Computed values

Within evGW0@PBEsol, monoclinic HfS5SeSn2 (Cm, No. 8) (-4.5% strain applied along the [001] axis) is found to have a calculated direct gap Eg,dir of 1.732 eV.

Tl3VSe4 (I-43m) was studied in r²SCAN, where its calculated direct gap Eg,dir equals 1.829 eV.

Within optB88-vdW, tetragonal Mg3O4Zn (P4/nmm, No. 129) (-1.5% biaxial strain parallel to (001)) is found to have a calculated direct gap Eg,dir of 3.771 eV.

Within WC, orthorhombic Li3NbO4 (Imm2, No. 44) is found to have a calculated direct gap Eg,dir of 3.491 eV.

TlCdAsCl6 (P312) was studied in DD-PBE0, where its calculated direct gap Eg,dir equals 4.816 eV.

Within r2SCANh, rhombohedral AlAs3Ga3Sb (R3m, No. 160) (applied [0001]–[1-100] shear of +2.4%) is found to have a calculated direct gap Eg,dir of 0.780 eV.

cubic BiIrTi (F-43m, No. 216) (in the unit cell of TiCoBi) was studied in MS2, where its calculated direct gap Eg,dir equals 1.908 eV.

Within r2SCAN+D3(BJ), Si2Sb2TeSe5 (P1) (at 1 GPa) is found to have a calculated direct gap Eg,dir of 0.715 eV.

Experiment gives unstrained O2Ti (brookite, Pbca) a band gap of 3.13 eV. Within HSE, brookite O2Ti (applied [100]–[001] shear of +4.5%) is found to have a calculated direct gap Eg,dir of 3.925 eV, a strain energy of 7.486 meV atom⁻¹ and a shear stress τ of 5.031 GPa.

Within HSE, rhombohedral Mg2STe (R3m, No. 160) is found to have a calculated direct gap Eg,dir of 2.322 eV.

Within HSE, orthorhombic As2B3Sb (Imm2, No. 44) (+3% strain applied along the [010] axis) is found to have a calculated direct gap Eg,dir of 1.793 eV.

Within LDA, cubic B3N6NaSr4 (Im-3m, No. 229) is found to have a calculated direct gap Eg,dir of 2.897 eV.

cubic Li3Se4Ta (P-43m, No. 215) was studied in DD-RSH-CAM, where its calculated direct gap Eg,dir equals 5.004 eV.

tetragonal Ba2H4Pd (I4/mmm, No. 139) was studied in WC, where its calculated direct gap Eg,dir equals 1.634 eV.

rhombohedral CGe (R-3m, No. 166) (-1% biaxial strain parallel to (0001)) was studied in HSE12s, where its calculated direct gap Eg,dir equals 2.954 eV.

Within HSE, FrRb2Ag3Bi2 (R-3m) is found to have a calculated direct gap Eg,dir of 1.707 eV.

trigonal AgC2N3 (P3121) (+3% uniaxial strain along [1-100]) was studied in mTASK, where its calculated direct gap Eg,dir equals 4.727 eV.

trigonal H6LiRuTl (P312, No. 149) was studied in HSE, where its calculated direct gap Eg,dir equals 2.107 eV.

Within DD-RSH-CAM, tetragonal AlAsGa2P2 (I-4m2, No. 119) (-0.75% biaxial strain parallel to (001)) is found to have a calculated direct gap Eg,dir of 2.338 eV.

rhombohedral Ge4N8SiZr (R3m, No. 160) was studied in HISS, where its calculated direct gap Eg,dir equals 3.417 eV.

Within GGA-PBEsol, CsZnTlH4 (I4mm) is found to have a calculated direct gap Eg,dir of 2.167 eV.

Within M08-HX, hexagonal AsNa2PRb4 (P-6m2, No. 187) (in the unit cell of K4Na2AsP) is found to have a calculated direct gap Eg,dir of 2.451 eV.

When BaN2Si (Cmce) is measured, the optical gap is 4.1 eV (roughly, at an unstated temperature). Within r2SCAN0, orthorhombic BaN2Si (Cmce, No. 64) is found to have a calculated direct gap Eg,dir of 5.333 eV.

As measured, Al0.5In0.5P (alloy, F-43m) has a smallest direct gap of 2.61 eV (film, 6e+17 carriers per cm³, p-type cladding layer in laser structure, photoreflectance). Within QSGW, trigonal AlInP2 (P3m1, No. 156) (ε = -2.25% along [0001], all other strain components zero) is found to have a calculated direct gap Eg,dir of 2.741 eV.